HfNi2Sb [P63/mmc]
functional: MACE-MPA-0 (machine-learned potential)
V/N: 15.9 Å³/atom

Cd3F2Br3Cl [Fmm2]
functional: GGA-PBE
V/N: 30.5 Å³/atom

YAlO<sub>3</sub> [R-3c]
functional: AM05
V/N: 10.1 Å³/atom
lab value: YAlO3 (P63/mmc): volume 12.34 Å³/atom (diffraction)

α-Sr<sub>2</sub>VO<sub>4</sub> [I4/mmm]
functional: r²SCAN
V/N: 13.1 Å³/atom
lab value: volume 13.22 Å³/atom (diffraction)

Al2CoRu [P4/mmm]
functional: PET-MAD-S 1.6 (machine-learned potential)
V/N: 12.4 Å³/atom

GeTiO<sub>3</sub> [R-3]
functional: rev-vdW-DF2
V/N: 14.1 Å³/atom

Pd
functional: GGA-PBE
V/N: 15.3 Å³/atom
lab value: volume 14.75 Å³/atom (diffraction)

fluorite-type ScH<sub>2</sub> [Fm-3m]
functional: PET-OMAD-S (machine-learned potential)
V/N: 8.8 Å³/atom
lab value: volume 9.12 Å³/atom (diffraction)